First-principles data

Crystal	Symmetry	Functional	Result	observed
sodium orthoniobate (Na3NbO4)	I-43m	HSE06 hybrid DFT	theoretical least direct gap 5.75 eV	-
Li2(BH4)Cl	I41/a	HSE06 hybrid DFT	theoretical least direct gap 7.83 eV	-
Hf2NiS4	Cm	HSE06 hybrid DFT	theoretical least direct gap 0.85 eV	-
PbFCl-type lanthanum fluoride selenide	-	HSE06 hybrid DFT	theoretical least direct gap 1.99 eV	band gap 2.3 eV (powder, diffuse reflectance)
KNbMoN4	I-4	r2SCAN meta-GGA	theoretical least direct gap 1.70 eV	-
orthorhombic lanthanum gallate	Pnma	HSE06 hybrid DFT	theoretical least direct gap 5.56 eV; density 7.22 g/cm³; energy above competing phases 14 meV/atom	band gap 4.4 eV, density 7.208 g/cm³ (perovskite, from unit-cell volume)
CPN3	R-3c	HSE06 hybrid DFT	theoretical least direct gap 1.94 eV; density 4.14 g/cm³; energy above competing phases 432 meV/atom	-
VNbRb2O6	P2_1/m	HSE06 hybrid DFT	theoretical least direct gap 3.71 eV	-